DFT results

## AlGaBeTe4 in No. 82, -0.8% biaxial strain in the (001) plane
HISS+SOC results
lowest optical phonon at the zone centre (negative if imaginary): 74.84 cm⁻¹

## MgCdZnTe2Se in C2
PBEsol results
hole mass (harmonic mean over directions): 0.258 m_e
shear modulus (Hill average): 15.81 GPa
Young's modulus (Hill average): 42.47 GPa
highest zone-centre vibration of the computed cell: 289.9 cm⁻¹
energy of mixing from MgCdZnSe3 and MgCdZnTe3 in the Imm2 structure: 16.21 meV/atom
Poisson's ratio (Hill average): 0.343

## AgTaNb2W4 in C2/m
r²SCAN+SOC results
volume: 16.7 Å³ per atom

## CuLuSe2 in P3m1
PBEsol results
calculated band gap: 0.56 eV

## B7NP6 in No. 146
r2SCAN results
lowest optical phonon at the zone centre (negative if imaginary): 315.1 cm⁻¹
mean electronic relative permittivity: 8.628
long-wavelength refractive index (mean over directions): 2.937
birefringence (extraordinary less ordinary index): 0.008

## Hg5Se3Te2 in No. 160
Stillinger-Weber (force field) results
remark: without LO-TO splitting
highest zone-center phonon frequency: 209 cm⁻¹

## AlAuLa4 in No. 123
r2SCAN results
calculated band gap: 0.00 eV

## ZnCdO2 in No. 31
HSE03 results
calculated band gap: 1.37 eV

## In5N3P2 in No. 160
HSE06 results
density of states within about 0.2 eV of the Fermi level: 0.056 states/eV per atom

## B3P2Sb in No. 115
r²SCAN+SOC results
volume: 13.6 Å³ per atom

## L12 Ni3Mn in No. 221, +1.6% biaxial strain in the (001) plane
LDA results
net magnetic moment: 1.09 μB per atom
measured: unstrained Ni3Mn (Cu3Au(L1_2) type, ordered, Pm-3m): saturation moment per atom 1.1 μB (extrapolated to 0 K, highest reported value)

## SiS2 in P6322
DD-PBE0 results
calculated band gap: 2.98 eV

## GaAl3Ba2Te8 in No. 111
PET-OMAD-S (machine-learned potential) results
volume: 33.8 Å³ per atom

## BeMgGe2P4 in No. 82, -2.4% biaxial strain in the (001) plane
r2SCAN results
calculated band gap: 1.34 eV

## InLiCs2Cl6 in No. 164
r2SCAN results
volume: 29.1 Å³ per atom
measured: InLiCs2Cl6 (R-3m): volume 28.02 Å³/atom (diffraction)

## Li2SiS3 in No. 36
HSE06 results
volume: 19.5 Å³ per atom